Simulation summary

Formula & Symmetry & System & Theory & Remark & Result & observed \\
\hline
Sr2Mg2ZnCu3Si4 & Cm & - & WC & - & density of states within about 0.4 eV of the Fermi level 0.382 states/eV per atom & - \\
monoclinic In$_{3}$PAs$_{2}$ & #6 & Pm configuration, 44% heteroatomic pairs & DFT (r2SCAN) & - & volume 27.5 Å³/atom & - \\
orthorhombic Cd$_{2}$ZnTe$_{3}$ & #71 & - & AM05 & - & density of states within about 0.2 eV of the Fermi level 0.511 states/eV per atom & - \\
Al3AsSeS2 & Cm & - & optB88-vdW & without LO-TO splitting & highest zone-center phonon 447 cm-1 & - \\
rhombohedral In$_{4}$BAs$_{3}$Sb$_{2}$ & #160 & biaxially strained by +1.5% in the (11$\bar{2}$0) plane & BEEF-vdW & - & volume 29.8 Å³/atom & - \\
O1-nickel dioxide & #164 & initialized in the C2/m phase & PBEsol+DMFT & - & largest lasting moment of a d shell in the paramagnet 0.020 μB; largest instantaneous moment of a d shell 1.198 μB & - \\
triclinic Lu$_{2}$ScCuO$_{6}$ & #2 & - & revPBE0 & - & theoretical smallest direct gap 3.020 eV; median energy of the optical transitions 9.547 eV & - \\
tetragonal W$_{5}$Mo$_{4}$ & #139 & ε_[110] = +1.5%, uniaxial & DFT (r2SCAN) & - & lattice constant a 9.537 Å; lattice constant c 3.157 Å; density 15.07 g/cm³; mean distance to the nearest neighbour 2.727 Å; shortest distance from W to its first shell of neighbours 2.727 Å; longest distance from W to its first shell of neighbours 2.766 Å & - \\
orthorhombic InNbF$_{8}$ & #38 & - & evGW0@r²SCAN & - & onset of strong absorption (10 per μm) 9.887 eV; reflectance at 589 nm 4.030 %; refractive index at 589 nm 1.502; extinction coefficient at 589 nm 0.000; refractive index at 193 nm 1.589; extinction coefficient at 193 nm 0.000 & - \\
Pt2PSb2Cl & P21 & - & PET-OMat-S (machine-learned potential) & - & volume 21.2 Å³/atom & - \\
Bi2Te3-type indium(III) telluride & - & - & r²SCAN+D3(BJ) & - & volume 30.8 Å³/atom & In2Te3 (F-43m): volume = 35.18 Å³/atom (diffraction) \\
monoclinic Au$_{8}$Cd$_{3}$ & #12 & - & TM & doubtful: it includes the strain energy of another functional's geometry & formation energy -0.14 eV/atom & - \\
monoclinic C$_{3}$H$_{3}$BrN$_{2}$Se$_{3}$ & #11 & - & MACE-MPA-0+D3(BJ) (machine-learned potential) & doubtful: it relaxed to a cell whose proportions differ from the given one's by over 8%; without LO-TO splitting & highest zone-center phonon 3069 cm-1 & - \\
monoclinic Sr$_{2}$SnCl$_{8}$ & #12 & - & DFT (PBEsol) & - & onset of strong absorption (10 per μm) 3.774 eV; reflectance at 589 nm 11.85 %; refractive index at 589 nm 2.049; extinction coefficient at 589 nm 0.037; refractive index at 193 nm 2.652; extinction coefficient at 193 nm 0.728 & - \\
hexagonal CsScTe$_{2}$ & #194 & constrained to the RbScTe$_{2}$ lattice & DFT (r2SCAN) & - & theoretical smallest direct gap 1.801 eV & - \\
tetragonal V$_{3}$Al & #123 & - & DFT (r2SCAN) & - & density 5.463 g/cm³; mean distance to the nearest neighbour 2.617 Å; lattice constant a 4.094 Å; lattice constant c 3.261 Å; shortest distance from V to another atom 2.617 Å & - \\
rhombohedral TaTe$_{2}$ (tantalum ditelluride) & #166 & - & HSE06+D3(BJ) & - & density of states within about 0.2 eV of the Fermi level 0.452 states/eV per atom & - \\
Pb5SnSe6 & C2/m & - & hybrid DFT (HSE06) & - & theoretical band gap 0.56 eV & - \\
tetragonal CsKVF$_{2}$Br$_{4}$ & #119 & constrained to the CsRbVF$_{2}$Br$_{4}$ lattice & hybrid DFT (HSE06) & - & theoretical band gap 2.58 eV & - \\
triclinic LiCdInTe$_{2}$Se & #1 & P1 configuration, 56% heteroatomic pairs & DFT (PBEsol) & - & electron effective mass 0.12 m_e & - \\
Y2Pt4PbGa & P-3m1 & - & DFT (r2SCAN) & - & formation energy -0.99 eV/atom & - \\
tetragonal Pb$_{2}$ZnSnTe$_{4}$ & #123 & 1 GPa & PET-MAD-S 1.6 (machine-learned potential) & - & volume 31.2 Å³/atom & - \\
monoclinic ordered Ag$_{4}$Al$_{1.5}$Ga$_{1.5}$ & #6 & Pm configuration, 29% heteroatomic pairs & DFT (r2SCAN) & - & volume 16.8 Å³/atom & - \\
urea phase IV (CH$_{4}$N$_{2}$O) & - & 0.5 GPa & rVV10 & doubtful & volume 7.8 Å³/atom & - \\